First-principles data

orthorhombic ScMn₂ in Cmcm; DFT-r2SCAN; atomic volume 16.7 A^3/atom
KLiSe in P63/mmc; r2SCAN+rVV10; atomic volume 25.1 A^3/atom; vs experiment: KLiSe (P4/nmm): volume = 24.62 Å³/atom (diffraction)
rhombohedral Cd₂SI₂ in R3̄m; r2SCAN+rVV10; atomic volume 28.8 A^3/atom
Hf6RuPb2 in P-62m; DFT-r2SCAN; atomic volume 21.7 A^3/atom
orthorhombic CaMgAg in Pnma; DFT-PBEsol; atomic volume 24.1 A^3/atom
CuWO2(AsO4) in Pnma; DFT-r2SCAN; atomic volume 14.4 A^3/atom
orthorhombic Be₂TiO₄ in P2₁2₁2; DFT-r2SCAN; atomic volume 8.8 A^3/atom
monoclinic RbGeBrF₃ in Cm; DFT-r2SCAN; atomic volume 21.8 A^3/atom
tetragonal Ni₂Po₂Cl in I4/mmm; DFT-r2SCAN; atomic volume 22.0 A^3/atom
rhombohedral CaZrSe₂ in R3̄m; DFT-r2SCAN; atomic volume 22.6 A^3/atom
tetragonal bismuth monoselenide in P4/nmm; r2SCAN+rVV10; atomic volume 28.4 A^3/atom; vs experiment: BiSe (Fm-3m): volume = 26.87 Å³/atom (diffraction)
cubic AuSiAs in P2₁3; DFT-PBE; atomic volume 19.0 A^3/atom